Calculated properties

Calculations on CuNi3O4 (space group Cmmm) with r²SCAN+U yield a bulk elastic modulus of 198 GPa. Calculations on orthorhombic Ni3RhZn4 (space group Pmmm, No. 47) with r2SCAN yield a bulk elastic modulus of 176 GPa. Calculations on cubic FeN (space group F-43m, No. 216) with r2SCAN yield a bulk elastic modulus of 168 GPa. Experimentally, FeN (P63/mmc) has a bulk modulus of 185 GPa (single crystal, single-crystal synchrotron XRD in a diamond anvil cell). Calculations on hexagonal YCo2Ga3 (space group P6/mmm, No. 191) with r2SCAN yield a bulk elastic modulus of 120 GPa.